Computed values

GeSn4S5 (R-3m); MACE-MPA-0 (machine-learned potential); Hill-averaged shear modulus G_H: 22.69 GPa; Hill Young's modulus E_H: 60.52 GPa; elastic constant C11: 87.97 GPa; elastic constant C12: 39.21 GPa; elastic constant C13: 52.64 GPa; elastic constant C33: 81.83 GPa
SrW2Si2C (P4/mmm); MACE-MPA-0 (machine-learned potential); Hill-averaged shear modulus G_H: 75.66 GPa; Hill Young's modulus E_H: 193.8 GPa; elastic constant C11: 317.8 GPa; elastic constant C12: 127.3 GPa; elastic constant C13: 76.04 GPa; elastic constant C33: 192.6 GPa
BaSrPtZn (R3m, rhombohedral); SevenNet-l3i5 (machine-learned potential); Hill-averaged shear modulus G_H: 4.47 GPa; Hill Young's modulus E_H: 12.01 GPa; elastic constant C11: 50.85 GPa; elastic constant C12: 31.61 GPa; elastic constant C13: 1.98 GPa; elastic constant C33: 5.95 GPa
calcium metastannate (Cmcm, orthorhombic); DFT-PBEsol; Hill-averaged shear modulus G_H: 71.76 GPa; Hill Young's modulus E_H: 184.1 GPa; isotropic Poisson ratio (VRH): 0.283; longitudinal sound velocity v_l (polycrystalline): 6.484 km/s; polycrystalline shear wave velocity: 3.569 km/s [lab value: CaSnO3 (Pnma): shear modulus = 88 GPa (powder, ultrasonic interferometry); CaSnO3 (orthorhombic, Pnma): longitudinal speed of sound = 6.97 km/s (polycrystal); CaSnO3 (perovskite structure, Pnma): transverse speed of sound = 3.87 km/s (polycrystal)]
MgHgZn2S4 (R3m, rhombohedral); MACE-MPA-0 (machine-learned potential); Hill-averaged shear modulus G_H: 22.90 GPa; Hill Young's modulus E_H: 60.81 GPa; elastic constant C11: 93.75 GPa; elastic constant C12: 41.65 GPa; elastic constant C13: 37.20 GPa; elastic constant C33: 109.9 GPa
CsKAuBi (Ama2, orthorhombic); PET-OMAD-S (machine-learned potential); Hill-averaged shear modulus G_H: 5.49 GPa; Hill Young's modulus E_H: 14.62 GPa; maximum zone-centre vibrational frequency of the computational cell: 151.9 cm^-1; enthalpy of mixing ΔH_mix from the Cmcm end members Cs2AuBi and K2AuBi: 11.89 meV atom⁻¹; isotropic Poisson ratio (VRH): 0.331; longitudinal sound velocity v_l (polycrystalline): 1.866 km/s
Ir2ZnGa (P4/mmm, tetragonal); MACE-MPA-0 (machine-learned potential); Hill-averaged shear modulus G_H: 85.13 GPa; Hill Young's modulus E_H: 227.0 GPa; elastic constant C11: 322.7 GPa; elastic constant C12: 186.8 GPa; elastic constant C13: 183.2 GPa; elastic constant C33: 292.9 GPa
LaScAs (P4/nmm, tetragonal); MACE-MPA-0 (machine-learned potential); Hill-averaged shear modulus G_H: 33.38 GPa; Hill Young's modulus E_H: 84.06 GPa; elastic constant C11: 102.0 GPa; elastic constant C12: 56.98 GPa; elastic constant C13: 28.30 GPa; elastic constant C33: 96.78 GPa
CdSn3Se4 (Pm-3m, cubic); PET-OMAD-S (machine-learned potential); Hill-averaged shear modulus G_H: 22.12 GPa; Hill Young's modulus E_H: 58.04 GPa; maximum zone-centre vibrational frequency of the computational cell: 100.1 cm^-1; enthalpy of mixing ΔH_mix from the Fm-3m end members CdSe and SnSe: 9.760 meV atom⁻¹; isotropic Poisson ratio (VRH): 0.312; longitudinal sound velocity v_l (polycrystalline): 3.546 km/s
HfW2C2 (Immm, orthorhombic); SevenNet-l3i5 (machine-learned potential); Hill-averaged shear modulus G_H: 76.13 GPa; Hill Young's modulus E_H: 204.9 GPa; isotropic Poisson ratio (VRH): 0.346; longitudinal sound velocity v_l (polycrystalline): 4.680 km/s; polycrystalline shear wave velocity: 2.272 km/s; Debye temperature Θ_D from the average sound velocity: 324.6 K
Fe4Ga4SiGe (C2/m); SevenNet-0 (machine-learned potential) (remark: not the ground state); Hill-averaged shear modulus G_H: 26.21 GPa; Hill Young's modulus E_H: 72.13 GPa; maximum zone-centre vibrational frequency of the computational cell: 334.6 cm^-1; enthalpy of mixing ΔH_mix from the P-3m1 end members Fe2Ga2Ge and Fe2Ga2Si: -4.906 meV atom⁻¹; isotropic Poisson ratio (VRH): 0.376; longitudinal sound velocity v_l (polycrystalline): 4.273 km/s
MgB2SiO6 (R-3, rhombohedral); MACE-MPA-0 (machine-learned potential); Hill-averaged shear modulus G_H: 106.2 GPa; Hill Young's modulus E_H: 263.2 GPa; elastic constant C11: 444.8 GPa; elastic constant C12: 112.3 GPa; elastic constant C13: 56.07 GPa; elastic constant C33: 252.1 GPa
Ca3MgAs2N6 (P1); DFT-PBEsol; Hill-averaged shear modulus G_H: 50.33 GPa; Hill Young's modulus E_H: 131.5 GPa; maximum zone-centre vibrational frequency of the computational cell: 824.9 cm^-1; enthalpy of mixing ΔH_mix from the Cmc21 end members Mg2AsN3 and Ca2AsN3: 16.59 meV atom⁻¹; isotropic Poisson ratio (VRH): 0.306; longitudinal sound velocity v_l (polycrystalline): 6.980 km/s
SrMg2AsP (P3m1, trigonal), 1 + 1 superlattice; PET-MAD-S 1.6 (machine-learned potential); Hill-averaged shear modulus G_H: 41.68 GPa; Hill Young's modulus E_H: 97.98 GPa; maximum zone-centre vibrational frequency of the computational cell: 294.2 cm^-1; isotropic Poisson ratio (VRH): 0.175; longitudinal sound velocity v_l (polycrystalline): 5.637 km/s; polycrystalline shear wave velocity: 3.536 km/s
CaScCuTe3 (P21/m, monoclinic); DFT-PBEsol; Hill-averaged shear modulus G_H: 18.68 GPa; Hill Young's modulus E_H: 49.01 GPa; isotropic Poisson ratio (VRH): 0.312; longitudinal sound velocity v_l (polycrystalline): 3.481 km/s; polycrystalline shear wave velocity: 1.821 km/s; Debye temperature Θ_D from the average sound velocity: 204.5 K
Y2MoO6 (I-42m); PET-OMat-S (machine-learned potential); Hill-averaged shear modulus G_H: 44.43 GPa; Hill Young's modulus E_H: 118.7 GPa; elastic constant C11: 153.1 GPa; elastic constant C12: 104.4 GPa; elastic constant C13: 91.14 GPa; elastic constant C33: 207.8 GPa